First-principles data

Q: What does HSE06 hybrid DFT give for Mg₃CdIr₄Rh₄Al₄ (space group P4̄3m)?
A: The computed band gap is 0.00 eV.

Q: What does DD-r2SCANH give for SrO₂ (strontium peroxide) (space group Pnma)?
A: The computed band gap is 6.36 eV.

Task: estimate the r2SCAN meta-GGA result for Sr₄AgCu₃ (space group Pmm2) (uniaxial strain ε = +1% along [100]).
Answer: computed band gap 0.00 eV

Task: estimate the OFR2 result for CuAu₆In₂ (space group C2/m).
Answer: computed band gap 0.00 eV

Q: What does B1WC give for M-type LuTaO4 (space group C2/c) (+2% biaxial strain in the (100) plane)?
A: The computed band gap is 5.53 eV.

Q: What does DFT-LDA give for Ag₂HgSiSe₂Te₂ (space group Pm)?
A: The computed band gap is 0.00 eV.

Task: estimate the TM result for Hf₆HgBi₂ (space group P6̄2m).
Answer: computed band gap 0.00 eV

Q: What does rev-vdW-DF2 give for tetragonal barium titanium oxide (space group P4mm)?
A: The computed band gap is 1.72 eV.
In the lab, it shows a band gap of 3.3 eV (tetragonal).

Q: What does evGW0@r2SCAN give for Se (selenium) (space group C222₁) (uniaxial strain ε = +1% along [100])?
A: The computed band gap is 1.82 eV.
When unstrained Se (hexagonal (grey, metallic), P3121) is measured, the band gap is 1.79 eV (300 K).

Task: estimate the evGW0@r2SCAN result for matlockite-type bismuthyl bromide (under biaxial strain of -1.5% in the (001) plane).
Answer: computed band gap 3.71 eV
When unstrained BiOBr (P4/nmm) is measured, the band gap is 2.65 eV (powder, diffuse-reflectance absorption edge).

Task: estimate the HSE06 hybrid DFT result for In₂Si₂O₇ (indium disilicate) (space group P2₁/m) (uniaxial strain ε = -0.75% along [100]).
Answer: computed band gap 4.16 eV

Task: estimate the HSE06 hybrid DFT result for Sc₂Ni₂Ge₃ (space group Cmcm) (under biaxial strain of -1.5% in the (001) plane).
Answer: computed band gap 0.00 eV

Task: estimate the r2SCAN meta-GGA result for TiPtAg₂ (space group P2₁/m).
Answer: computed band gap 0.00 eV

Task: estimate the evGW0@r2SCAN result for Si3Ge5 (space group R3m) (+3% biaxial strain in the (0001) plane).
Answer: computed band gap 0.59 eV

Q: What does mBEEF give for La₅Cd₂Sn (space group I4/mcm) (under biaxial strain of -1.2% in the (001) plane)?
A: The computed band gap is 0.00 eV.

Task: estimate the DFT-LDA result for Ti₂Mo₂SSe₇ (space group P3m1).
Answer: computed band gap 0.00 eV

Task: estimate the HSE06 hybrid DFT result for BaPbHgO2Cl2 (space group Cm).
Answer: computed band gap 4.02 eV

Q: What does r2SCAN meta-GGA give for MgIn₂GeN₄ (space group Pmm2) (remark: doubtful: the gap is so narrow that the bands may be crossed or inverted)?
A: The computed band gap is 0.04 eV.

Task: estimate the r2SCAN+SOC result for NpRh₂Ge₂ (space group I4/mmm) (under biaxial strain of +1.5% in the (110) plane).
Answer: computed band gap 0.00 eV

Task: estimate the DFT (PBEsol) result for Ni7Ag4 (space group C2/m) (on the lattice of Pt7Ag4).
Answer: computed band gap 0.00 eV

Q: What does DFT-LDA give for Cu3Ag6In2 (space group C2/m)?
A: The computed band gap is 0.00 eV.

Task: estimate the HSE06 hybrid DFT result for chalcopyrite AIS.
Answer: computed band gap 1.49 eV
When it is measured, the band gap is 1.9 eV (chalcopyrite, 298 K, low-temperature form).

Task: estimate the HSE06 hybrid DFT result for LiAg₂F₄ (space group Fd3̄m).
Answer: computed band gap 0.00 eV

Task: estimate the DFT (PBEsol) result for LaSF (lanthanum fluoride sulfide) (space group P4/nmm) ((001) in-plane biaxial strain of +1%, no out-of-plane cell relaxation).
Answer: computed band gap 1.36 eV
In experiments on unstrained LaSF (P4/nmm), the band gap is 2.8 eV (optical absorption edge).

Q: What does HSE12s give for Mn₂HfTeO₈ (space group Cmmm)?
A: The computed band gap is 0.00 eV.

Task: estimate the HSE06 hybrid DFT result for rhombohedral perovskite BiAlO₃.
Answer: computed band gap 4.21 eV

Q: What does HISS give for CuPtF6 (space group P-1)?
A: The computed band gap is 4.80 eV.

Task: estimate the DFT (PBEsol) result for K2CO3 (space group P21/m) (on the lattice of Ag2CO3).
Answer: computed band gap 5.02 eV

Task: estimate the DFT (PBEsol) result for Pt₃Al₅ (space group C2/m).
Answer: computed band gap 0.00 eV

Q: What does HSEsol give for LaAgO₂ (space group P6₃/mmc)?
A: The computed band gap is 4.13 eV.

Q: What does SCAN give for TiWMn (space group I4mm) (under biaxial strain of +2% in the (110) plane)?
A: The computed band gap is 0.00 eV.

Q: What does M08-HX give for PbHg₃S₂Se₂ (space group Fmm2)?
A: The computed band gap is 3.40 eV.